With r2SCAN, we obtain for MoSiAs in P4/nmm a density of states within about 0.2 eV of the Fermi level of 0.530 states/eV per atom, a shear modulus (Hill average) of 91.27 GPa, a Young's modulus (Hill average) of 231.9 GPa, an elastic constant C11 of 258.8 GPa, an elastic constant C12 of 143.8 GPa and an elastic constant C13 of 106.4 GPa.
With PBE0@PBE, we obtain for wurtzite tin carbide (biaxial ε$_∥$ = +0.75%, (0001) plane) a computed smallest direct gap of 2.096 eV.
With HSE06, we obtain for a sheet of CrSBr (-1.2% uniaxial strain in its plane, at right angles to a shortest lattice vector) a largest spin moment on one atom of 2.869 μB.
Calculations on lanthanum aluminate in I4/mcm (biaxial ε$_∥$ = +2%, (001) plane) with PBE yield a lowest optical phonon at the zone centre (negative if imaginary) of -86.16 cm⁻¹, a mean electronic relative permittivity of 4.713, a long-wavelength refractive index (mean over directions) of 2.171 and a birefringence (extraordinary less ordinary index) of 0.024. When unstrained LaAlO3 (R-3c) is measured, the refractive index is 2 (at 1240 nm, spectroscopic ellipsometry). When unstrained LaAlO3 (phase not stated) is measured, the electronic permittivity is 4.
With LDA, we obtain for ZnHgSSe in R3m ([0001] axis strained uniaxially by -1.2%) a volume of 22.4 Å³/atom.
Calculations on VMoTi$_2$Si$_4$ in Pmmm with PET-OMAD-S (machine-learned potential) yield a formation energy of -0.46 eV/atom.
With LAK, we obtain for NbTaLi$_2$O$_6$ in Pmm2 an electron effective mass of 0.61 m_e.
With PBEsol, we obtain for molybdenum in P6$_3$/mmc a volume of 15.6 Å³/atom. In experiments on Mo (Im-3m), the volume is 15.58 Å³/atom (diffraction).
With GW (G₀W₀@PBE), we obtain for CaCO3 in Ama2 a computed smallest direct gap of 7.903 eV.
Calculations on ordered Si$_{2.5}$Ge$_{0.5}$C$_2$ in Cm with revTPSS (remark: doubtful: it includes the strain energy of another functional's geometry) yield a formation energy of -0.08 eV/atom.
Calculations on 8H-silicon carbide (biaxial ε$_∥$ = -1.5%, (10$\bar{1}$0) plane) with PBEsol yield a hole mass (harmonic mean over directions) of 0.582 m_e and a mean in-plane stress, positive in tension of -8.597 GPa. Experimentally, unstrained SiC (4H, P63mc) has a hole mass of 1 m_e (300 K).
With PBEsol, we obtain for RuNiSi4 in R-3m a density of states within about 0.2 eV of the Fermi level of 0.349 states/eV per atom.
Calculations on NiCuRu in P3m1 with PET-OMat-S (machine-learned potential) yield a lowest optical phonon at the zone centre (negative if imaginary) of 108.4 cm⁻¹.
Calculations on Ti$_2$ZrHfO$_8$ in I$\bar{4}$ with LDA yield a volume of 10.3 Å³/atom.
Calculations on ZnCoFeSi in F$\bar{4}$3m (at 3 GPa) with PET-OMat-S (machine-learned potential) yield a volume of 11.8 Å³/atom.
With PBE+D3(BJ), we obtain for W2Mo2SSe7 in P3m1 (-1% biaxial strain in the (0001) plane) a strain normal to the (0001) plane of 0.398 %.